DFT results

| Formula | Symmetry | System | observed | Theory | Remark | net spin moment [Bohr magnetons per atom] |
|---|---|---|---|---|---|---|
| RuLaBa2O6 | R-3 | - | - | AM05 | - | 0.30 |
| FeCoPtNi | Pm | -2.25% uniaxial strain along [100] | unstrained FeCoPtNi (alloy, Fm-3m): saturation moment per atom 1.452 μB (50 K, isothermal magnetization) | DFT (r2SCAN) | - | 1.46 |
| HfFe2BaO6 | R3 | - | - | SCAN | - | 0.00 |
| CoRuCu4 | P4/mmm | - | - | AM05 | - | 0.47 |
| Bi2MnCa | P4/nmm | -3% biaxial strain in the (110) plane, other dimensions held | - | DFT-PBE | - | 0.00 |
| CoHfF6 | Fm-3m | - | - | r2SCAN+rVV10 | - | 0.38 |
| CrMoSr2O6 | P4/mmm | - | - | DFT (LDA) | not the ground state | 0.19 |
| TiV3O8 | P2/m | -0.5% biaxial strain in the (001) plane | - | DFT (r2SCAN) | - | 0.25 |
| RuPbO3 | Pm-3m | - | - | DFT-PBEsol | doubtful | 0.30 |
| CrTeO3F | P21/c | - | - | PBE+U | - | 0.50 |
| TiAgRb2F6 | Fm-3m | - | - | r2SCAN+rVV10 | - | 0.10 |
| FeMnW2 | P4/mmm | - | - | DFT (LDA) | - | 0.54 |
| CdNiO2 | Pmmm | - | - | DFT (LDA) | - | 0.00 |
| AgNi | Cmmm | - | - | revPBE | - | 0.13 |
| FeMg3F8 | Cmmm | - | - | DFT (LDA) | - | 0.33 |
| VHfO4 | P21/c | -1.6% uniaxial strain along [010] | - | DFT-PBEsol | - | 0.17 |
| Ru2GdGe2 | I4/mmm | +1% biaxial strain in the (001) plane, other dimensions held | unstrained Ru2GdGe2 (I4/mmm): saturation moment per atom 1.4 μB (in a saturating field, 2 K, vibrating-sample magnetometry) | r2SCAN+rVV10 | - | 1.44 |
| NiCo5Ti4 | P4/mmm | +0.5% biaxial strain in the (110) plane | - | DFT-PBEsol | doubtful | 0.09 |
| nickel | - | - | saturation moment per atom 0.604 μB (extrapolated to 0 K) | DFT-PBE | - | 0.62 |
| CuRh | Pmma | +2.4% uniaxial strain along [010] | - | DFT-PBE | - | 0.40 |
| ferric niobate | Cmmm | +2% biaxial strain in the (001) plane | - | DFT-PBE | not the ground state | 0.82 |
| stannite Cu2MnSnS4 | I-42m | +1.5% biaxial strain in the (001) plane | unstrained Cu2MnSnS4 (I-42m): saturation moment per atom 0.5875 μB (in a saturating field, 1.4 K, vibrating-sample magnetometry) | DFT (LDA) | - | 0.59 |
| VKTeO4 | P63 | - | - | PBE+U | - | 0.29 |
| ZnPdMn2 | P4/mmm | - | - | DFT-PBEsol | - | 0.00 |
| CrRb2CsF7 | P4/mbm | - | - | PBE+U | - | 0.18 |
| copper metastannate | R-3 | on the lattice of MnSnO3 | - | DFT-PBEsol | - | 0.00 |
| alpha-elemental iron | - | - | saturation moment per atom 2.2 μB (bcc) | DFT (LDA) | - | 2.01 |
| NiMnPd2O4 | C2/m | - | - | DFT-PBEsol | - | 0.55 |
| CoRu5 | P-3m1 | +3% biaxial strain in the (0001) plane | - | DFT-PBE | - | 0.19 |
| titanous chloride | P-31m | - | - | rev-vdW-DF2 | - | 0.25 |
| VTaO4 | P21/c | - | - | DFT-PBEsol | - | 0.33 |
| manganous sulfide | R-3m | -0.8% biaxial strain in the (0001) plane | - | DFT-PBE | - | 0.00 |